optB88-vdW run on YCI (C2/m), neutral yttrium vacancy defect, 24 atoms/cell finished: near-Fermi-level density of states (DOS, window half-width ≈ 0.4 eV) = 0.216 states/eV per atom
GGA-PBE run on In2AlGaP3As (Cm) finished: isotropic shear modulus μ (Hill approximation) = 36.80 GPa, Young's modulus (Voigt–Reuss–Hill average) = 92.96 GPa, mixing energy relative to In2Ga2P3As and In2Al2P3As in the Cmm2 structure = 0.933 meV per atom, ν (Hill average) = 0.263, empirically predicted hardness H_V = 5.557 GPa, aggregate compressional wave velocity V_P = 5.195 km s⁻¹
rSCAN run on Ca8BiSb3O2 (Amm2) finished: effective mass of electrons = 0.24 m_e
SevenNet-0 (machine-learned potential) run on SrFCl (P63/mmc) finished: cell volume per atom = 21.6 A^3/atom; vs experimental value: SrFCl (P4/nmm): volume 19.74 Å³/atom (diffraction)
vdW-DF run on WMo3S8 (Pmm2), neutral Mo vacancy (site 1 of 3), 24-atom cell, from the pure elements (remark: doubtful: it includes the strain energy of another functional's geometry) finished: formation energy E_f = 6.00 eV
GGA-PBE run on CsPbBr3 (cesium lead bromide) (I4/mcm) finished: heat of formation = -1.41 eV/atom
vdW-DF run on AlAs (aluminum arsenide), (1 1 0) facet, film thickness 6.0 Å finished: surface energy = 0.83 J m⁻²
GGA-PBEsol run on SnGeSeO3, sheet finished: theoretical energy band gap = 2.02 eV
r²SCAN run on Pb3CdTe4 (lead cadmium telluride) (C2/m), (1 0 0) facet, film thickness 7.3 Å finished: electron affinity (EA) = 3.75 eV
PET-OMAD-S (machine-learned potential) run on CuPt-ordered Ga2PAs (R3m) finished: cell volume per atom = 21.6 A^3/atom
GGA-PBEsol run on MgScGaSnN4 (Pm), silicon-on-nitrogen substitution (next to 1 Ga, 2 Mg and 1 Sn), ε_biaxial = +3.6%, strain plane (100) in the ordered-cell basis, doping level 1/16 finished: lattice parameter a = 5.352 Å, b-axis length = 3.491 Å, cell parameter along the c axis = 6.116 Å, average distance from the dopant site to its 4 nearest neighbors = 2.450 Å, change in cell volume per atom = 4.360 %
LDA run on FeNiB2 (iron nickel boride) (Pmn21), (1 0 0) facet, film thickness 4.6 Å (remark: doubtful) finished: near-Fermi-level density of states (DOS, window half-width ≈ 0.2 eV) = 0.545 states/eV per atom
GGA-PBEsol run on SrH2 (Fm-3m), Ag substituting for Sr, 1 in 16 finished: average distance from the dopant site to its 8 nearest neighbors = 2.672 Å, change in cell volume per atom = -0.689 %
LDA run on SiO2 (P1), neutral Li interstitial, 24-atom cell, Si-rich (remark: doubtful: it includes the strain energy of another functional's geometry) finished: formation energy E_f = 0.83 eV
GGA-PBEsol run on MgAgLuB6 (magnesium silver lutetium boride) (Amm2) finished: D_calc = 6.752 g/cm^3, average nearest-neighbour interatomic distance = 2.018 Å, lattice parameter a = 3.659 Å, b-axis length = 3.132 Å, cell parameter along the c axis = 15.97 Å, average distance d_avg from Mg to the 12 nearest atoms = 2.555 Å
PET-OMAD-S (machine-learned potential) run on intermetallic PtCuSn2 (P-3m1) finished: heat of formation = -0.35 eV/atom
MACE-MPA-0 (machine-learned potential) run on intermetallic NiAgAl2 (R3m) finished: isotropic shear modulus μ (Hill approximation) = 34.30 GPa, Young's modulus (Voigt–Reuss–Hill average) = 92.63 GPa, single-crystal elastic constant C11 = 137.9 GPa, single-crystal elastic constant C12 = 84.40 GPa, single-crystal elastic constant C13 = 72.62 GPa, single-crystal elastic constant C33 = 201.3 GPa
optB86b-vdW run on InB3P2Sb2 (R3m), (11-20) facet, film thickness 9.3 Å finished: electron affinity (EA) = 4.51 eV
GGA-PBEsol run on Y2ScAlO6 (yttrium scandium aluminum oxide) (P-6m2), (11-20) facet, film thickness 3.5 Å finished: electron affinity (EA) = 2.32 eV
PBE+D3(BJ) run on tungstenite (WS2) (P63/mmc), neutral sulfur vacancy defect, 24-site supercell, μ_S at the S-rich limit finished: formation energy E_f = 3.46 eV
GGA-PBEsol run on Ga4P2SbAs (I-4) finished: effective mass of electrons = 0.06 m_e
LDA run on intermetallic Pd12In3Pb (Im-3m) finished: theoretical energy band gap = 0.00 eV
WC run on In4Sb3As (P-43m) finished: mixing energy relative to InSb and InAs in the F-43m structure = 14.87 meV per atom
GGA-PBEsol run on intermetallic Fe3PtNi2 (C2/m), (1 0 0) facet, film thickness 15.3 Å finished: magnetization M = 1.63 μB/atom